Calculated properties

With PBEsol, we obtain for Mg3Zn2S3Se2 (space group R3m) a calculated band gap of 1.96 eV.
With PBEsol, we obtain for TiMoSiC3 (space group P3m1) a volume of 11.9 Å³/atom.
With PBEsol, we obtain for Ni3Ag intermetallic (space group Pm-3m) (on the lattice of Ni3In) (remark: without LO-TO splitting) a highest zone-center phonon frequency of 241 cm-1.
Calculations on the hafnium zirconium molybdenum nitride HfZr2MoN4 (space group P-6m2) with HSE06 yield a density of states within about 0.2 eV of the Fermi level of 0.273 states/eV per atom.
With PBEsol, we obtain for w-boron nitride (space group P63mc) (-1% biaxial strain in the (11-20) plane) (remark: without LO-TO splitting) a highest zone-center phonon frequency of 1131 cm-1. In experiments on unstrained BN (hexagonal, AA' stacking, P63/mmc), the highest zone-centre phonon is 1367 cm⁻¹ (infrared spectroscopy).
Calculations on Li2Ga2S3Se (space group C2) (+6.75% shear strain between [001] and [010]) with HSE06 yield a calculated band gap of 3.89 eV.
Calculations on the barium silver titanium fluoride BaAg2TiF8 (space group P2/m) (+1.5% biaxial strain in the (100) plane, other dimensions held) with PBEsol (remark: without LO-TO splitting) yield a highest zone-center phonon frequency of 571 cm-1.
With r2SCAN, we obtain for La3Tl3S3TeSe2 (space group Cm) (+5.4% shear strain between [100] and [010]) a mean distance to the nearest neighbour of 3.017 Å, a shortest distance from S to its first shell of neighbours of 2.850 Å and a longest distance from S to its first shell of neighbours of 2.921 Å.
Calculations on ZrRhPdAu (space group Pmmm) (-1.6% uniaxial strain along [010]) with r2SCAN (remark: without LO-TO splitting) yield a highest zone-center phonon frequency of 197 cm-1.
With PET-OMat-S (machine-learned potential), we obtain for Sr2Ag3In (space group Cm) a formation energy of -0.34 eV/atom.
With rVV10, we obtain for ReNb2S2Se4 (space group P3m1) a lowest optical phonon at the zone centre (negative if imaginary) of 23.20 cm⁻¹.
Calculations on GaAg3 intermetallic (space group Pm-3m) with rSCAN (remark: doubtful) yield a mean Fermi velocity of 11.94 10⁵ m/s.
Calculations on Hg4S3Te (space group P-4m2) with PBEsol yield a bulk modulus of 55 GPa.
Calculations on the rubidium chromium sulfide RbCrS2 (space group R3m) (+2% biaxial strain in the (10-10) plane) with PBEsol yield a lowest optical phonon at the zone centre (negative if imaginary) of 77.65 cm⁻¹.
Calculations on InB2AsSb2 (space group P3m1) with r2SCAN yield a density of states within about 0.2 eV of the Fermi level of 0.255 states/eV per atom.
With rSCAN, we obtain for HfNb2Pt intermetallic (space group P42/mmc) (remark: doubtful: it includes the strain energy of another functional's geometry) a formation energy of -0.52 eV/atom.